First-principles data

Crystal, Symmetry, System, Functional, Result, experimental value
Cd2Hg2ZnS5, R3m, +0.75% biaxial strain in the (0001) plane, HSE06, a 4.134 Å; c lattice constant 50.22 Å; mass density 5.709 g cm⁻³; average nearest-neighbor distance 2.498 Å; minimum distance from S to its nearest neighbors 2.343 Å; longest S–X distance (X = first-shell neighbor) 2.553 Å, -
tetragonal bismuth oxytelluride (Bi2O2Te), #139, (001) plane strained biaxially by +0.8%, r2SCAN, a 4.020 Å; c lattice constant 12.71 Å; mass density 9.340 g cm⁻³; average nearest-neighbor distance 2.569 Å; minimum distance from O to its nearest neighbors 2.348 Å; longest O–X distance (X = first-shell neighbor) 2.348 Å, "unstrained Bi2O2Te (tetragonal layered, I4/mmm): a = 3.98, c = 12.7 Å"
rhombohedral B2NP, #160, (0001) plane strained biaxially by +0.75%, r2SCAN, a 2.937 Å; c lattice constant 28.49 Å; mass density 3.117 g cm⁻³; average nearest-neighbor distance 1.692 Å; minimum distance from N to its nearest neighbors 1.533 Å; longest N–X distance (X = first-shell neighbor) 1.770 Å, -
BaZnIn, C2/m, -, PBEsol, a 11.40 Å; lattice constant b 4.984 Å; c lattice constant 8.020 Å; mass density 6.347 g cm⁻³; average nearest-neighbor distance 2.968 Å; conventional unit cell angle β 133.2 degrees, -
tetragonal InRu2Y3, #123, (110) plane strained biaxially by +2%, r2SCAN, a 3.469 Å; c lattice constant 11.18 Å; mass density 7.211 g cm⁻³; average nearest-neighbor distance 2.966 Å; minimum distance from Y to its nearest neighbors 2.880 Å; longest Y–X distance (X = first-shell neighbor) 3.469 Å, -
Cu3Au-type Ir3Nb, -, uniaxial [111] strain of +1%, r2SCAN, a 3.908 Å; mass density 18.64 g cm⁻³; average nearest-neighbor distance 2.752 Å; minimum distance from Nb to its nearest neighbors 2.752 Å; longest Nb–X distance (X = first-shell neighbor) 2.774 Å; strain averaged over the two transverse directions -0.181 %, "unstrained Ir3Nb (L12, Pm-3m): density = 18.8 g/cm³; unstrained Ir3Nb (Pm-3m): a = 3.89 Å (diffraction)"
CuNiO2, C2/m, -, r2SCAN, a 5.048 Å; lattice constant b 2.914 Å; c lattice constant 5.857 Å; mass density 6.207 g cm⁻³; average nearest-neighbor distance 1.844 Å; average distance from Ni to its 6 nearest neighbors 1.957 Å, -
orthorhombic CrNb5, #65, (010) plane strained biaxially by -3.6%, r2SCAN, a 4.540 Å; lattice constant b 14.15 Å; c lattice constant 3.123 Å; mass density 8.553 g cm⁻³; average nearest-neighbor distance 2.735 Å; minimum distance from Cr to its nearest neighbors 2.714 Å, -
tetragonal InAu2Ti3, #123, -, r2SCAN, a 2.953 Å; c lattice constant 12.17 Å; mass density 10.21 g cm⁻³; average nearest-neighbor distance 2.862 Å; average distance from In to its 12 nearest neighbors 3.006 Å, -
tetragonal Cu2Ni, #139, uniaxial [110] strain of -2.4%, r2SCAN, a 2.480 Å; c lattice constant 10.73 Å; mass density 9.350 g cm⁻³; average nearest-neighbor distance 2.468 Å; minimum distance from Cu to its nearest neighbors 2.468 Å; longest Cu–X distance (X = first-shell neighbor) 2.559 Å, -
orthorhombic Sn8AuAg, #21, (100) plane strained biaxially by +1%, r2SCAN, a 6.422 Å; lattice constant b 12.27 Å; c lattice constant 6.577 Å; mass density 8.037 g cm⁻³; average nearest-neighbor distance 2.902 Å; minimum distance from Au to its nearest neighbors 2.894 Å, -
trigonal AlGeTe3, #162, -, r2SCAN+rVV10, a 6.934 Å; c lattice constant 7.170 Å; mass density 5.366 g cm⁻³; average nearest-neighbor distance 2.591 Å, -
rhombohedral Al2GaInO6, #148, -, r2SCAN, a 5.081 Å; c lattice constant 14.09 Å; mass density 5.290 g cm⁻³; average nearest-neighbor distance 1.900 Å; minimum distance from Al to its nearest neighbors 1.856 Å; longest Al–X distance (X = first-shell neighbor) 2.037 Å, -
LaPtIn3, I4mm, +1% biaxial strain in the (001) plane, r2SCAN, a 4.571 Å; c lattice constant 11.90 Å; mass density 9.061 g cm⁻³; average nearest-neighbor distance 2.812 Å; minimum distance from In to its nearest neighbors 2.602 Å; longest In–X distance (X = first-shell neighbor) 3.232 Å, -
cubic HgRbCsTe, #216, -, HSE06, a 8.899 Å; mass density 5.152 g cm⁻³; average nearest-neighbor distance 3.853 Å, -
tetragonal Ni5SiAs, #123, -, PBEsol, a 3.566 Å; c lattice constant 6.317 Å; mass density 8.194 g cm⁻³; average nearest-neighbor distance 2.361 Å, -